Calculated properties

Q: What does HSE06@PBE give for a sheet of InAl2GaSe6 (Cm) (2 layers)?
A: The calculated smallest direct gap is 1.222 eV.

Measurements on MgSiN2 (Pna21) find a smallest direct gap of 6.35 eV (film, optical transmittance).
Task: estimate the DFT-PBE result for the (100) surface of orthorhombic MgSiN2 (Pna21) (5.3 Å film).
Answer: calculated smallest direct gap 2.328 eV

In the lab, bulk Sb2S3 (Pnma) shows a smallest direct gap of 1.72 eV (single crystal, optical absorption).
Q: What does DFT (LDA) give for a sheet of Sb2S3 (C2/m) (2 layers)?
A: The calculated smallest direct gap is 0.877 eV.

Q: What does DFT-PBEsol give for the (010) surface of SnGeSb2Se2Te3 (Cm) (5.9 Å film)?
A: The calculated smallest direct gap is 0.807 eV.

Q: What does HSEsol give for Al2CO (P-6m2)?
A: The calculated smallest direct gap is 2.866 eV.

Q: What does HSE06@PBE give for a nanosheet of 1T-SnSSe (4-layer stack)?
A: The calculated smallest direct gap is 1.491 eV.

Task: estimate the vdW-DF-cx result for trigonal Ga3P2As (P3m1, #156).
Answer: calculated smallest direct gap 1.038 eV

Task: estimate the GLLB-SC result for monoclinic Al6P3Sb2As (C2, #5).
Answer: calculated smallest direct gap 1.712 eV

Q: What does DFT-PBEsol give for the (100) surface of orthorhombic titanium tin oxide TiSnO4 (Pmn21, #31) (film 7.7 angstroms in thickness)?
A: The calculated smallest direct gap is 1.515 eV.

Task: estimate the HSE06@PBE result for a (010)-oriented film of zirconium oxide ZrO2 (around 10 Å in thickness).
Answer: calculated smallest direct gap 5.102 eV

Task: estimate the DFT-PBEsol result for the (11-20) surface of α-GeTe (R3m) (10.6 Å film).
Answer: calculated smallest direct gap 0.646 eV

Q: What does HSE06@PBE give for SbAsO4 (P21/m)?
A: The calculated smallest direct gap is 4.803 eV.

Task: estimate the revPBE result for the (11-20) surface of trigonal rubidium platinum palladium carbide Rb4PtPdC4 (P-3m1, #164) (film 8.0 angstroms in thickness).
Answer: calculated smallest direct gap 0.960 eV

Q: What does GLLB-SC give for a sheet of Sn4SeS7 (P3m1) (2 layers)?
A: The calculated smallest direct gap is 2.418 eV.

Task: estimate the HSE03 result for tetragonal Si2CGe (I-42d, #122).
Answer: calculated smallest direct gap 0.987 eV

Measurements on bulk LiInTe2 (tetragonal, I-42d) find a band gap of 1.5 eV (direct).
Task: estimate the SCAN result for the (110) surface of chalcopyrite LiInTe2 (I-42d) (11.5 Å film).
Answer: calculated smallest direct gap 1.923 eV

Measurements on bulk KCl (Fm-3m) find a band gap of 8.1 eV (threshold of recombination-luminescence excitation).
Task: estimate the HSE06@PBE result for the (110) surface of B2 KCl (Pm-3m, #221) (film 10.9 angstroms in thickness).
Answer: calculated smallest direct gap 5.441 eV

Task: estimate the HSE03 result for the (001) surface of monoclinic hafnium zirconium oxide HfZrO4 (P21/c, #14) (film 10.7 angstroms in thickness).
Answer: calculated smallest direct gap 4.850 eV

When bulk AgInS2 (Pna21) is measured, the band gap is 1.98 eV (300 K, polarized electroreflectance).
Task: estimate the DFT-PBEsol result for the (010) surface of orthorhombic AgInS2 (film 8.2 angstroms in thickness).
Answer: calculated smallest direct gap 1.244 eV

Task: estimate the PBEsol0 result for the (010) surface of Ag3In2BiO6 (C2/m) (15.3 Å film).
Answer: calculated smallest direct gap 3.382 eV

Task: estimate the DFT-PBEsol result for the (100) surface of orthorhombic HgMg2SeTe2 (Imm2, #44) (film 9.0 angstroms in thickness).
Answer: calculated smallest direct gap 1.485 eV

As measured, bulk YN (Fm-3m) has a smallest direct gap of 1.45 eV (powder, optical absorption edge).
Q: What does HSE06@PBE give for the (001) surface of rock-salt YN (film 17.2 angstroms in thickness)?
A: The calculated smallest direct gap is 1.316 eV.

Task: estimate the PBE+D3(BJ) result for monoclinic Ga3SeS2 (C2/m, #12).
Answer: calculated smallest direct gap 1.206 eV

Task: estimate the HSE06@PBE result for the (010) surface of monoclinic SnGe2SeTe2 (Cm, #8) (film 6.3 angstroms in thickness).
Answer: calculated smallest direct gap 1.374 eV

In the lab, WMoS2Se2 (alloy, P63/mmc) shows an optical gap of 1.74 eV (nanostructure, UV-Vis absorbance).
Q: What does HSE06@PBE give for a nanosheet of monoclinic WMoS2Se2 (Cm, #8) (2-layer stack)?
A: The calculated smallest direct gap is 2.006 eV.

Experimentally, AlP (zincblende, F-43m) has a smallest direct gap of 3.62 eV (300 K, excitonic gap, photoluminescence).
Task: estimate the HSE06@PBE result for wurtzite AlP.
Answer: calculated smallest direct gap 3.226 eV

In the lab, bulk NaInO2 (rhombohedral delafossite, R-3m) shows a band gap of 3.9 eV (powder, diffuse reflectance spectroscopy).
Q: What does HSE06@PBE give for the (10-10) surface of rhombohedral sodium indium oxide NaInO2 (R-3m, #166) (film 5.7 angstroms in thickness)?
A: The calculated smallest direct gap is 2.090 eV.

Task: estimate the PBE+D3(BJ) result for the (11-20) surface of rhombohedral cadmium mercury telluride CdHgTe2 (R3m, #160) (film 6.9 angstroms in thickness).
Answer: calculated smallest direct gap 1.337 eV

Task: estimate the DFT (r2SCAN) result for the (010) surface of monoclinic Mg2Zn4S3Te3 (Cm, #8) (film 12.4 angstroms in thickness).
Answer: calculated smallest direct gap 2.275 eV

Q: What does PBE+D3(BJ) give for a (0001)-oriented film of SiO2 (ca. 7 Å thick, outermost oxygen exchanged for sulfur)?
A: The calculated smallest direct gap is 2.935 eV.

Task: estimate the PBE0@PBE result for rhombohedral CdPSe3 (R-3, #148).
Answer: calculated smallest direct gap 2.892 eV

Task: estimate the PBE0@PBE result for the (11-20) surface of rhombohedral lithium indium oxide LiInO2 (R-3m, #166) (film 4.8 angstroms in thickness).
Answer: calculated smallest direct gap 3.583 eV